Calculations on CuFeS2 in I-42d with HSE06+D3 (remark: D3 may have made this false; without LO-TO splitting) yield a highest Γ-point phonon frequency of 380 cm⁻¹.
With PBEsol, we obtain for orthorhombic gadolinium orthoferrite (remark: in its own antiferromagnetic order) a magnetization M of 0.00 μB per atom. When GdFeO3 (Pnma) is measured, the saturation moment per atom is 0.0098 μB (orthoferrite, in a saturating field, weak ferromagnetic moment of canted antiferromagnet).
With PBE+D3, we obtain for Heusler Co2SiTi an average volume per atom of 11.5 Å^3/atom.
With PBE, we obtain for BaNiF4 in Cmc21 (remark: of the electrons alone, at long wavelengths) an index of refraction of 1.73 and a birefringence of 0.204.
Calculations on Hf3Si2 in No. 127 with r2SCAN yield an E_coh of 6.57 eV per atom.
Calculations on B2 CoHf with LAK yield an enthalpy of formation of -0.37 eV per atom. In the lab, it shows a formation enthalpy of -85.6 kJ/mol (298 K, direct synthesis calorimetry).
With r2SCAN, we obtain for CeAl2 in Fd-3m an a-axis length of 7.990 Å. Measurements on it find a = 8.055 Å (cubic Laves, 298 K, X-ray diffraction).
Calculations on weissbergite (thallium antimony sulfide) in No. 2 with HSE06 yield a calculated Eg of 2.19 eV. In the lab, TlSbS2 (P-1) shows a band gap of 1.67 eV (direct).
Calculations on NiTa2O6 in P42/mnm with BEEF-vdW yield an enthalpy of formation of -2.38 eV per atom.
With SCAN, we obtain for Magnéli phase tetravanadium heptoxide an enthalpy of formation of -2.71 eV per atom. Measurements on V4O7 (P-1) find a formation enthalpy of -631 kcal/mol, or -2.49 eV/atom (298 K).
Calculations on CrSi in P213 with revPBE yield an average volume per atom of 12.3 Å^3/atom. Experiment gives it a volume of 12.33 Å³/atom (diffraction).
With LAK, we obtain for rocksalt sodium fluoride an isotropic shear modulus of 37.3 GPa, an aggregate Young's modulus of 93.6 GPa, a polycrystalline Poisson's ratio ν of 0.256, a stiffness matrix element C11 of 144 GPa, a stiffness matrix element C12 of 24.1 GPa and a stiffness matrix element C13 of 24.1 GPa. In the lab, it shows a shear modulus of 31.4 GPa (298 K, ultrasonic pulse superposition), a Young's modulus of 76 GPa, a Poisson's ratio of 0.24 (cubic, 293 K, polycrystal average from single-crystal data), a C11 of 97 GPa (cubic, single crystal, 298 K) and a C12 of 22.9 GPa (4.2 K).
With optB88-vdW, we obtain for CdI2-type vanadium(II) chloride a local spin moment on V of 2.33 Bohr magnetons.
With r2SCAN, we obtain for AuITe in No. 14 an enthalpy of formation of -0.17 eV per atom.
Calculations on potassium niobate in No. 221 with rVV10 yield an isotropic shear modulus of 113 GPa, an aggregate Young's modulus of 279 GPa, a polycrystalline Poisson's ratio ν of 0.237, a stiffness matrix element C11 of 383 GPa, a stiffness matrix element C12 of 73.9 GPa and a stiffness matrix element C13 of 73.9 GPa. Measurements on it find a C11 of 255 GPa (cubic, high-temperature cubic phase) and a C12 of 80 GPa (cubic, high-temperature cubic phase).
Calculations on double perovskite Ba2EuO6Sb (on the r2SCAN+rVV10 structure) with HSE06 (remark: on the structure from r²SCAN+rVV10, of the electrons alone, at long wavelengths) yield an index of refraction of 1.97 and a birefringence of 0.000.
Calculations on half-Heusler CoSnTi with revPBE+D3 yield an enthalpy of formation of -0.31 eV per atom.
With PBE, we obtain for CsCl-type CuY an average volume per atom of 21.1 Å^3/atom.
With B3LYP, we obtain for barium magnesium fluoride in No. 36 an optical permittivity ε_opt of 2.13.
Calculations on potassium tantalate in No. 221 with PBE0 (remark: the highest of several) yield a long-wavelength LO phonon frequency ωLO of 808 cm⁻¹.
Calculations on MnWO4 in P2/c with rVV10 yield an isotropic shear modulus of 55.9 GPa, an aggregate Young's modulus of 147 GPa, a polycrystalline Poisson's ratio ν of 0.312, a stiffness matrix element C11 of 186 GPa, a stiffness matrix element C12 of 88.0 GPa and a stiffness matrix element C13 of 101 GPa.
With optB88-vdW, we obtain for cesium silver antimony chloride double perovskite an enthalpy of formation of -1.54 eV per atom.
With PBEsol, we obtain for BLi2Pd3 in No. 212 a longitudinal velocity of sound of 4.89 km/s, a transverse sound velocity of 2.17 km/s and a θ_Debye of 308 K. In experiments on BLi2Pd3 (P4332), the Debye temperature is 228 K (from the heat capacity).
Calculations on erbium orthovanadate in No. 141 with MS2 yield a stiffness matrix element C33 of 323 GPa, a stiffness matrix element C44 of 47.7 GPa and a stiffness matrix element C66 of 20.9 GPa. In experiments on ErVO4 (I41/amd), the C33 is 313 GPa (Brillouin scattering), the C44 is 50.1 GPa (Brillouin scattering) and the C66 is 17.7 GPa (Brillouin scattering).
Calculations on LaOs4Sb12 in No. 204 with vdW-DF3-opt2 yield an average volume per atom of 24.3 Å^3/atom.
Calculations on calcium tungstate in No. 88 with MS2 yield an isotropic shear modulus of 35.1 GPa, an aggregate Young's modulus of 92.1 GPa, a polycrystalline Poisson's ratio ν of 0.312, a stiffness matrix element C11 of 145 GPa, a stiffness matrix element C12 of 65.9 GPa and a stiffness matrix element C13 of 46.8 GPa. Experimentally, it has a shear modulus of 37 GPa, a Young's modulus of 96 GPa, a Poisson's ratio of 0.293 (tetragonal, 295 K, Hill average of single-crystal elastic constants), a C11 of 143 GPa (single crystal, 293 K), a C12 of 55.4 GPa (single crystal, 293 K) and a C13 of 56.17 GPa (300 K, ultrasound velocities).
Calculations on fluorite zirconia with HSE06+D3 yield an ωTO(Γ) of 276 cm⁻¹. As measured, ZrO2 (Fm-3m) has a zone-centre TO phonon of 354 cm⁻¹ (fluorite).
With PET-OMat, harmonic, on a structure that the potential relaxed and DFT didn't, we obtain for rocksalt sodium bromide (remark: without LO-TO splitting) a highest Γ-point phonon frequency of 121 cm⁻¹. Experimentally, NaBr (Fm-3m) has a highest zone-centre phonon of 135 cm⁻¹ (film, far-infrared transmission).
Calculations on Rh2Si in Pnma with LDA yield an a-axis length of 5.322 Å, a b-axis length of 3.897 Å and a cell parameter along the c axis of 7.349 Å. Experiment gives it a = 5.41, b = 3.93, c = 7.38 Å (X-ray diffraction, on the paper's own axes).
Calculations on cubic niobium nitride with optB88-vdW yield a stiffness matrix element C33 of 674 GPa, a stiffness matrix element C44 of 70.8 GPa and a stiffness matrix element C66 of 70.8 GPa. In the lab, NbN (Fm-3m) shows a C44 of 117 GPa (295 K, neutron scattering).
With BEEF-vdW, we obtain for 9R-BaRuO3 in R-3m (remark: in its own antiferromagnetic order) a magnetization M of 0.00 μB per atom. In experiments on BaRuO3 (3C cubic perovskite, Pm-3m), the saturation moment per atom is 0.16 μB.
Calculations on chrysoberyl (beryllium aluminate) with vdW-DF3-opt2 yield an enthalpy of formation of -3.19 eV per atom. As measured, it has a formation enthalpy of -2301 kJ/mol (298 K, Kubaschewski's thermochemical tables).